Within r2SCAN, intermetallic Ca2CuGa7 (P4mm, no. 99) is found to have a width of hyperbolic range of 0.18 eV and a mean interband ε2 from 800 to 2500 nm of 24.
intermetallic Ba2CuAu3Sn4 (P-4m2, no. 115) was studied in r2SCAN, where its mean Bader basin volume (Ba) equals 26.9 Å³, its mean Bader basin volume (Cu) equals 18.8 Å³, its mean Bader basin volume (Au) equals 28.1 Å³ and its mean Bader basin volume (Sn) equals 25.0 Å³.
Within r2SCAN, Sc3Fe4Ge2Si2 (Immm) is found to have a largest spin moment within a sphere of 2.43 μB and a best other order less best altermagnet of -127 meV per magnetic atom.
Within HSE06, MgCoH3 (Pm-3m) is found to have a theoretical band gap of 3.44 eV.
Within r2SCAN+rVV10, Cs3Ho2Br9 (cesium holmium bromide) (R-3c, no. 167) is found to have a shear modulus of 8.1 GPa, a Young's modulus of 20.8 GPa, a Poisson ratio of 0.29, a density of 4.81 g/cm³, a hydrostatic bulk modulus of 16.3 GPa and a universal anisotropy index of 0.51.
Within HSE06, MgZnMnSiO6 (Cmce) is found to have a theoretical least direct gap of 3.20 eV.
C6H5CuOS (P212121) was studied in r2SCAN+rVV10, where its electrons per atom (filled shells, Cu 3d) equals 9.8, its band centre from the valence band top (filled shells, Cu 3d) equals -2.34 eV, its electrons per atom (filled shells, H 1s) equals 0.6, its band centre from the valence band top (filled shells, H 1s) equals -7.54 eV, its electrons per atom (filled shells, C 2p) equals 2.6 and its band centre from the valence band top (filled shells, C 2p) equals -6.10 eV.
Within r2SCAN, intermetallic Y3MgPd2 (P4/mmm, no. 123) is found to have a permittivity at 633 nm (ε1) of -5.0 and a permittivity at 633 nm (ε2) of 9.5.
Within r2SCAN, NH4ZrSnF7 (Pmna, no. 53) is found to have a formation energy of -2.40 eV/atom.
intermetallic ZnIn5Ga4 (C2/m, no. 12) was studied in r2SCAN, where its width of hyperbolic range equals 0.00 eV and its mean interband ε2 from 800 to 2500 nm equals 113.
Ta2VIr (Fm-3m) was studied in r2SCAN, where its colour CIELAB (L*) equals 84, its colour CIELAB (a*) equals 1, its colour CIELAB (b*) equals 2 and its colour CIELAB (C*) equals 2.
Within r2SCAN, intermetallic Y2PtCu (Pmc2_1, no. 26) is found to have a volume of 21.9 Å³/atom.
Within r2SCAN, intermetallic CePt (Cmcm, no. 63) is found to have a volume of 24.1 Å³/atom. Experimentally, CePt (Cmcm) has a volume of 23.78 Å³/atom (diffraction).
Within r2SCAN+rVV10, Bi2ZnTiO6 (Cm) is found to have a nearest neighbours (Ti–O) of 1.70 Å, a nearest neighbours (Zn–O) of 1.96 Å and a nearest neighbours (Bi–O) of 2.15 Å.
Within r2SCAN, intermetallic Mg3Zr2In3 (Pmmm, no. 47) is found to have a nearest neighbours (Zr–In) of 3.07 Å, a nearest neighbours (Mg–Mg) of 3.08 Å and a nearest neighbours (Mg–In) of 3.09 Å.
Ag6MoF12 (silver molybdenum fluoride) (R-3, no. 148) was studied in r2SCAN, where its formation energy equals -1.66 eV/atom.
intermetallic BaNiZn3 (Pm-3m, no. 221) was studied in r2SCAN, where its states at the Fermi level per eV per atom of its element (Ba 5d) equals 0.69, its states at the Fermi level per eV per atom of its element (Ni 3d) equals 0.30 and its states at the Fermi level per eV per atom of its element (Zn 3d) equals 0.004.
Within r2SCAN, Mg4TiN4 (P-1) is found to have a bulk modulus of 132 GPa.
RbNa3(NO3)4 (R32, no. 155) was studied in r2SCAN, where its field gradient Vzz (Rb) equals -4.11 ×10²¹ V/m², its field gradient's asymmetry (Rb) equals 0.00, its quadrupole coupling size (Rb) equals 13.3 MHz, its highest NQR line (Rb) equals 6.63 MHz, its field gradient Vzz (Na) equals -0.22 ×10²¹ V/m² and its field gradient's asymmetry (Na) equals 0.69.
Within r2SCAN, Ag2BiTeO6 (R-3) is found to have a mean Bader basin volume (Ag) of 17.2 Å³, a mean Bader basin volume (Bi) of 15.6 Å³, a mean Bader basin volume (Te) of 8.7 Å³ and a mean Bader basin volume (O) of 12.4 Å³.
Within r2SCAN, Ti2PdN (titanium palladium nitride) (R3m, no. 160) is found to have a reflectance (450 nm) of 48 %, a reflectance (550 nm) of 50 %, a reflectance (633 nm) of 58 % and a reflectance (650 nm) of 58 %.
Ba3AuN (barium gold nitride) (P2_1/m, no. 11) was studied in r2SCAN+rVV10, where its states at Fermi level with spin-orbit coupling equals 0.52 per eV per atom.
Within r2SCAN, Ti8C5O3 (R-3m, no. 166) is found to have a mean Bader charge (Ti) of 1.77 e, a mean Bader charge (C) of -1.97 e and a mean Bader charge (O) of -1.45 e.
Within r2SCAN, Ba3Mg2Au4Ga2 (P-3m1) is found to have a states at Fermi level with spin-orbit coupling of 0.55 per eV per atom.